[PBE] NbMoS4, nanosheet: mean density of states in a window of roughly ±0.2 eV centred on EF = 0.475 states/eV per atom, mean 2D Young's modulus = 106.0 N/m
[PBEsol] HfZr2CN2 (space group I4mm), +2.4% biaxial strain in the (001) plane: mean density of states in a window of roughly ±0.2 eV centred on EF = 0.286 states/eV per atom
[PBE] TiNbRu4NiAl3 (space group Amm2): mean density of states in a window of roughly ±0.2 eV centred on EF = 0.414 states/eV per atom
[PBEsol] CuGaO2 (space group P63/mmc), on the lattice of CuInO2 (remark: doubtful): mean density of states in a window of roughly ±0.2 eV centred on EF = 0.064 states/eV per atom
[SCAN] NbRh (space group Pmma): mean density of states in a window of roughly ±0.2 eV centred on EF = 0.898 states/eV per atom, Fermi-surface average of vF = 4.234 10⁵ m/s
[optB86b-vdW] Ta2ZrSi6 (space group C222): mean density of states in a window of roughly ±0.2 eV centred on EF = 0.217 states/eV per atom
[r²SCAN+rVV10] Cu2NiAl (space group Fm-3m): mean density of states in a window of roughly ±0.2 eV centred on EF = 0.392 states/eV per atom, Fermi-surface average of vF = 8.248 10⁵ m/s
[PBE] Ti3Ag (space group Pm-3m), +2% biaxial strain in the (001) plane: mean density of states in a window of roughly ±0.2 eV centred on EF = 1.688 states/eV per atom, Fermi-surface average of vF = 1.615 10⁵ m/s, near-EF spin polarization = -15.26 %, largest atomic spin magnetic moment = 0.271 Bohr magnetons, total energy per atom referenced to zero strain = 3.892 meV atom⁻¹, mean biaxial stress (tension positive) = 1.860 GPa
[r2SCAN] Zr2Rh4AlSb (space group R-3m), -1% biaxial strain in the (0001) plane: mean density of states in a window of roughly ±0.2 eV centred on EF = 0.353 states/eV per atom, total energy per atom referenced to zero strain = 2.765 meV atom⁻¹, mean biaxial stress (tension positive) = -2.730 GPa
[r2SCAN] rock salt HfN: mean density of states in a window of roughly ±0.2 eV centred on EF = 0.298 states/eV per atom, Fermi-surface average of vF = 11.09 10⁵ m/s
[GFN1-xTB (tight binding)] SbB4As5 (space group R3m): mean density of states in a window of roughly ±0.2 eV centred on EF = 0.152 states/eV per atom
[r2SCAN] delta′-NbN (space group P6_3/mmc), started as P63/mmc: mean density of states in a window of roughly ±0.2 eV centred on EF = 0.180 states/eV per atom, Fermi-surface average of vF = 4.548 10⁵ m/s, Hill-averaged shear modulus GH = 212.8 GPa, Young's modulus (Voigt–Reuss–Hill average) = 526.7 GPa, single-crystal elastic constant C11 = 618.5 GPa, single-crystal elastic constant C12 = 224.5 GPa [experiment: NbN (hexagonal epsilon-NbN, P63/mmc): shear modulus = 200.5 GPa (ceramic, 300 K, ultrasonic interferometry); NbN (ε, hexagonal, P63/mmc): Young's modulus = 480 GPa]